Calculated properties

Ti2NiMnO6 (R3, No. 146), +1.12% [11-20]/[0001] shear strain by GGA-PBE -> theoretical band gap 0.36 eV
tetragonal ordered Hf$_{0.5}$Zr$_{0.5}$N (No. 99), +2% equibiaxial strain in (001), other strain components zero by GGA-PBE -> theoretical band gap 0.00 eV
hexagonal zinc telluride (No. 186) by PBE0@PBE -> theoretical band gap 2.66 eV [observed: ZnTe (P63mc): band gap 2.3 eV (nanostructure, micro-photoluminescence of single nanowires at room temperature)]
SrMgOS (R3m) by HSE06@PBE -> theoretical band gap 3.33 eV
trigonal Al$_{2}$NP (No. 156), pressure: 6 GPa by LDA -> theoretical band gap 0.00 eV
rock-salt silicon carbide (No. 225), uniaxial strain ∥ [111]: +1.2% by r²SCAN -> theoretical band gap 0.00 eV [observed: unstrained SiC (6H, P63mc): band gap 3.02 eV]
rhombohedral TaNbCN (No. 160) by r²SCAN -> theoretical band gap 0.00 eV
trigonal BiVC$_{2}$ (No. 156) by rev-vdW-DF2 -> theoretical band gap 0.00 eV
CaPbSn2O6 (Pmm2), on the lattice of CaPbZr2O6 by HSE -> theoretical band gap 2.25 eV
orthorhombic CaBiI (No. 69) by r²SCAN -> theoretical band gap 0.00 eV
rhombohedral CaSc$_{2}$NbO$_{6}$ (No. 155) by r²SCAN -> theoretical band gap 0.00 eV
orthorhombic ordered Zr$_{0.25}$Hf$_{0.75}$Si (No. 25), at the lattice parameters of ZrTi$_{3}$Si$_{4}$ by GGA-PBE -> theoretical band gap 0.00 eV
WZ gallium arsenide by GGA-PBEsol -> theoretical band gap 0.42 eV [observed: GaAs (F-43m): band gap 1.42 eV (298 K, direct)]
hexagonal ordered Cs$_{0.5}$Li$_{0.5}$Se (No. 194) by HSE06@PBE -> theoretical band gap 1.95 eV
MgZnSe2 (P3m1) by HSE06@PBE -> theoretical band gap 2.55 eV
tetragonal Hf$_{2}$PtNiGe$_{2}$ (No. 115), +2% equibiaxial strain in (001), other strain components zero by GW (G0W0 from PBE) -> theoretical band gap 0.75 eV
tetragonal NiSi$_{3}$P$_{4}$ (No. 121) by GGA-PBEsol -> theoretical band gap 0.27 eV
orthorhombic SrYIr$_{4}$C$_{4}$ (No. 22), pressure: 4 GPa by GGA-PBEsol -> theoretical band gap 0.00 eV
KRbSn2O3 (R-3m), +1.6% biaxial strain in the (0001) plane by LDA -> theoretical band gap 0.90 eV
NbCrCN (P3m1), +1% biaxial strain in the (11-20) plane by WC -> theoretical band gap 0.00 eV
tetragonal Sr$_{2}$CaHf$_{2}$O$_{7}$ (No. 107) by PBEsol0 -> theoretical band gap 5.76 eV
byströmite (magnesium antimonate), (001)-plane biaxial strain: +3% by revPBE+D3(BJ) -> theoretical band gap 0.94 eV [observed: unstrained MgSb2O6 (P42/mnm): band gap 4.05 eV (powder, UV-vis diffuse reflectance)]
cubic silver bromide (No. 225), at the lattice parameters of AgCl by HSE -> theoretical band gap 2.05 eV [observed: unstrained AgBr (NaCl structure, Fm-3m): band gap 2.6 eV (298 K)]
tetragonal ordered W$_{0.875}$Mo$_{0.125}$ (No. 115), uniaxial strain ∥ [110]: +3% by TPSS -> theoretical band gap 0.00 eV
rhombohedral bismuth sulfide (No. 166) by GGA-PBE -> theoretical band gap 0.56 eV [observed: Bi2S3 (orthorhombic, Pnma): band gap 1.3 eV]
tetragonal ordered Rb$_{0.5}$Li$_{0.5}$PbCl$_{3}$ (No. 123) by GGA-PBE -> theoretical band gap 1.64 eV
monoclinic GeSi$_{2}$O$_{6}$ (No. 5) by PBE0@PBE -> theoretical band gap 7.08 eV
tetragonal ordered Mg$_{0.5}$Hg$_{0.5}$I$_{2}$ (No. 115), (001)-plane biaxial strain: +1.5% by r2SCAN+D3(BJ) -> theoretical band gap 2.16 eV
tetragonal LaBiAl$_{2}$O$_{6}$ (No. 125) by HSE06@PBE -> theoretical band gap 4.31 eV
rutile GeO2 (P42/mnm), +1.5% biaxial strain in the (001) plane by GW (G0W0 from PBEsol) -> theoretical band gap 2.94 eV [observed: unstrained GeO2 (rutile, P42/mnm): band gap 4.68 eV (10 K, optical absorption)]
hexagonal lithium chloride (No. 186), under +1.5% shear between [0001] and [11$\bar{2}$0] by HSE06@PBE -> theoretical band gap 7.29 eV [observed: unstrained LiCl (phase not stated): band gap 9.4 eV (minimum gap)]
monoclinic HfZr$_{2}$N$_{3}$ (No. 10) by r²SCAN -> theoretical band gap 0.00 eV